Calculated properties

compound & symmetry & system & method & remark & volume [Å³ per atom] & measured \\
\hline
Ga$_3$Ba$_3$Si$_2$SbO$_{14}$ & P321, no. 150 & - & HSE06 hybrid DFT & - & 14.2 & - \\
NiAs-type beryllium telluride & P6$_3$/mmc, no. 194 & - & PET-OMAD-S (machine-learned potential) & - & 18.7 & - \\
Sn3WN6 & Cmc21 & - & PET-OMAD-S (machine-learned potential) & - & 12.7 & - \\
Ag$_2$Mg$_2$Sr$_3$Sb$_4$ & P$\bar{3}$m1, no. 164 & - & r2SCAN meta-GGA & - & 29.5 & - \\
TiCu$_2$BaS$_4$ & I222, no. 23 & - & DFT (PBEsol) & - & 21.7 & - \\
Ga$_4$InAsPSb$_3$ & P1, no. 1 & - & MACE-MPA-0 (machine-learned potential) & - & 27.6 & - \\
Ni$_3$Mn$_2$ & I4/mmm, no. 139 & - & r2SCAN meta-GGA & not the ground state & 12.0 & - \\
Cd$_2$PbRb$_2$Se$_4$ & C2/m, no. 12 & under 6 GPa pressure & r2SCAN meta-GGA & - & 27.0 & - \\
La$_2$YbO$_4$I & P4/mmm, no. 123 & (001) in-plane biaxial strain of +1% & PET-OMat-S (machine-learned potential) & - & 20.0 & - \\
carbon dioxide phase III & - & under 2 GPa pressure & BEEF-vdW & - & 14.0 & CO2 (Pa-3) at ambient pressure: volume 14.82 Å³/atom (150 K, diffraction) \\
MgNiSn2O6 & R3 & - & r2SCAN meta-GGA & - & 11.2 & - \\
delta′-NbN & P63/mmc & - & PET-OMAD-S (machine-learned potential) & - & 10.5 & volume 10.55 Å³/atom (diffraction) \\
Ni$_9$GeSb$_2$ & P4/mmm, no. 123 & - & DFT (PBEsol) & - & 11.9 & - \\
Zr2MnIr2RuAl2 & P-4m2 & - & r2SCAN meta-GGA & doubtful & 15.8 & - \\
Sn$_5$SSe$_3$Te & I4mm, no. 107 & [001] axis strained uniaxially by +1% & r2SCAN meta-GGA & - & 28.6 & - \\
MnRu4Sn3 & I4/mmm & - & DFT (PBEsol) & - & 15.4 & - \\
magnesium metaborate & I4/m, no. 87 & - & B3LYP & - & 10.1 & - \\
C$_{14}$H$_{24}$Si$_2$ & C2/m, no. 12 & under 1.5 GPa pressure & r2SCAN+rVV10 & - & 8.6 & C14H24Si2 (C2/m) at ambient pressure: volume 10.27 Å³/atom (173 K, diffraction) \\
Ag3BiSe4 & I-42m & +1.2% biaxial strain in the (001) plane & r2SCAN meta-GGA & - & 28.4 & - \\
InAl$_3$Zn$_4$Rh$_4$Ir$_4$ & P$\bar{4}$2m, no. 111 & - & DFT (PBEsol) & - & 13.6 & - \\
Pd$_3$Cr & I4/mmm, no. 139 & under 10 GPa pressure & PET-OMat-S (machine-learned potential) & - & 14.0 & - \\
indium monobismuthide & P$\bar{6}$m2, no. 187 & - & r2SCAN meta-GGA & - & 29.8 & InBi (P4/nmm): volume 29.88 Å³/atom (diffraction) \\
Ni$_6$FeMn$_2$ & C2/m, no. 12 & - & r2SCAN meta-GGA & - & 11.4 & - \\
UNaO$_4$ & R$\bar{3}$m, no. 166 & (0001) in-plane biaxial strain of +3.6% & HSE06 hybrid DFT & - & 13.9 & unstrained UNaO4 (R-3m): volume 13.28 Å³/atom (diffraction) \\